## Fe4IrPd3 (space group P4/mmm, #123)
HISS results
calculated bandgap energy: 0.0 eV

## C6H16O14 (space group P-1, #2), at a pressure of 8 GPa
MACE-MPA-0+D3(BJ) (machine-learned potential) results
average volume per atom: 7 Å³ per atom
experiment: C6H16O14 (P-1) at ambient pressure: volume 7.50 Å³/atom (295 K, diffraction)

## TaTiPt10 (space group Pmmm)
r2SCAN results
remark: doubtful
crystal density: 19.58 g cm⁻³

## ordered V3Te0.5Se0.5 (space group P-3, #147)
r2SCAN results
average volume per atom: 14 Å³ per atom

## Tb2O3 (space group P-3m1), +1% biaxial strain in the (0001) plane
PBEsol+SOC results
magnetization M: 2.4 Bohr magnetons per atom

## MgMn2Hg2Te5 (space group Imm2, #44)
r2SCAN results
heat of formation: -0.5 eV/atom

## ordered SrMgZn0.5Hg1.5Si2 (space group Pm, #6)
HSE06 results
remark: doubtful: it includes the strain energy of another functional's geometry
energy per atom referenced to the Cm-ordered phase with 39% unlike pairs: 0.530 meV/atom

## C9H7N5 (space group P-1, #2), at a pressure of 1.5 GPa
r2SCAN+D3(BJ) results
electron band mass: 2.45 m_0

## ReNiSn (space group F-43m, #216)
PBEsol results
B_0: 175 GPa

## RuCo5 (space group P-62m)
r2SCAN results
B_0: 216 GPa

## ordered Ge0.5Sn0.5Ti2C2 (space group I-4, #82)
MACE-MPA-0 (machine-learned potential) results
remark: without LO-TO splitting
ω_max(Γ): 540 cm-1

## MgZn5Se2Te4 (space group P3m1, #156), +2.4% (0001) biaxial strain
r2SCAN results
average volume per atom: 28 Å³ per atom

## C6H18BGaO (space group P21/c, #14)
HSE06+D3 results
average volume per atom: 9 Å³ per atom
experiment: volume 9.26 Å³/atom (190 K, diffraction)

## Mg3Pd4In2 (space group P-3m1, #164)
MACE-MPA-0 (machine-learned potential) results
lowest zone-centre optic mode frequency (negative when imaginary): 51.68 cm-1

## TiCoPtAl (space group F-43m, #216), -2.4% uniaxial strain parallel to [001]
PET-OMat-S (machine-learned potential) results
average volume per atom: 14 Å³ per atom

## Fe3Co4Si (space group I4/mmm, #139)
MACE-MPA-0 (machine-learned potential) results
average volume per atom: 11 Å³ per atom